First-principles data

Task: estimate the HSE06 result for Ca2YSbO6 in Fm-3m.
Answer: theoretical band gap 5.03 eV

Q: What does HSE06 give for PbSnS2 in Amm2 (+1% biaxial strain in the (001) plane)?
A: The theoretical band gap is 1.19 eV.
As measured, unstrained PbSnS2 (Pnma) has an optical gap of 1.05 eV.

Q: What does PBEsol give for Zr5Al2B3 in R-3m?
A: The theoretical band gap is 0.00 eV.

Task: estimate the LDA (VWN) result for CaCo5 in P6/mmm.
Answer: theoretical band gap 0.00 eV

Q: What does r2SCAN+D3(BJ) give for C7H8S in P21?
A: The theoretical band gap is 3.76 eV.

Q: What does HSE06 give for Mn3Cu5 in P2/m?
A: The theoretical band gap is 0.00 eV.

Task: estimate the SCAN result for pyrite-type PtO2 (remark: doubtful: so small a gap may close between the k-points).
Answer: theoretical band gap 0.08 eV
Experiment gives PtO2 (P-3m1) a band gap of 1.3 eV (film, optical).

Task: estimate the HSE06+D3(BJ) result for NbI5 in P-1 (at 6 GPa).
Answer: theoretical band gap 0.66 eV
Experiment gives NbI5 (phase not stated) at ambient pressure a band gap of 1.0 eV.

Q: What does MN12-SX give for C2N2Te2 in P2_12_12_1?
A: The theoretical band gap is 2.90 eV.

Q: What does HISS give for Mg3Zn2STe4 in R3m (at the lattice parameters of Cd3Zn2STe4)?
A: The theoretical band gap is 1.98 eV.

Q: What does HSE06 give for Y3NbO7 in Cmcm (+2.4% biaxial strain parallel to (001))?
A: The theoretical band gap is 4.45 eV.

Q: What does r2SCAN give for LaAuO2 in P2/c?
A: The theoretical band gap is 1.46 eV.

Q: What does HSE06 give for TiCrB4 in P6/mmm (at the lattice parameters of MnCrB4)?
A: The theoretical band gap is 0.00 eV.

Task: estimate the PBE0 result for HgZnSSe in R3m (under biaxial strain of +3% in the (0001) plane, other dimensions fixed).
Answer: theoretical band gap 1.37 eV

Q: What does PBEsol give for Co3PtCu3 in R3m?
A: The theoretical band gap is 0.00 eV.

Task: estimate the mBEEF result for C8H18N2S4 in C2/m.
Answer: theoretical band gap 2.18 eV

Q: What does r2SCAN give for Ga3AsBi2 in P4/mmm?
A: The theoretical band gap is 0.00 eV.

Q: What does HSE06 give for K2LaReN4 in I-4 (remark: doubtful: it relaxed to a cell whose proportions differ from the given one's by over 8%)?
A: The theoretical band gap is 3.00 eV.

Q: What does r2SCAN give for Sc6O in P-31m (-1.2% biaxial strain in the (0001) plane)?
A: The theoretical band gap is 0.00 eV.

Q: What does HSE06 give for Ti3Au2In in P4/mmm?
A: The theoretical band gap is 0.00 eV.

Q: What does DSH give for BiCl3 in Pmmn?
A: The theoretical band gap is 5.12 eV.

Task: estimate the HSE06+D3 result for C30H18 in C2/c (at 4 GPa).
Answer: theoretical band gap 1.50 eV

Q: What does r2SCAN+rVV10 give for AlSCl in R3m?
A: The theoretical band gap is 4.10 eV.

Task: estimate the PBEsol result for PdZrF6 in R-3 (at 1.5 GPa).
Answer: theoretical band gap 0.00 eV

Q: What does r2SCAN-L give for YNiAu4 in F-43m?
A: The theoretical band gap is 0.00 eV.

Q: What does optB88-vdW give for C16H22N2O4S in P1 (at 4 GPa)?
A: The theoretical band gap is 1.23 eV.

Q: What does TASK give for CIN in R3m?
A: The theoretical band gap is 5.48 eV.

Task: estimate the HSEsol result for Mn2Se3 in R-3.
Answer: theoretical band gap 0.00 eV

Task: estimate the WC result for CsK2TlCl4 in P2/m (+1.5% biaxial strain parallel to (010)).
Answer: theoretical band gap 4.04 eV

Q: What does r2SCAN give for AgIn2AsSe2 in I-4m2 (remark: doubtful: the gap is so narrow that the bands may be crossed or inverted)?
A: The theoretical band gap is 0.04 eV.

Task: estimate the HSE06 result for AlGa3N4 in Amm2 (at the lattice parameters of AlIn3N4).
Answer: theoretical band gap 1.89 eV
In the lab, Al0.25Ga0.75N (alloy) shows an optical gap of 4.2 eV (film, nanostructure, 10 K, approximate absorption edge, waveguide layer in GaN quantum dot heterostructure, photoluminescence excitation).

Q: What does HSE06 give for an atomically thin sheet of VF3 (remark: doubtful: the cells may be in different spin or electronic states, so their differences needn't come from the stated change)?
A: The theoretical band gap is 0.00 eV.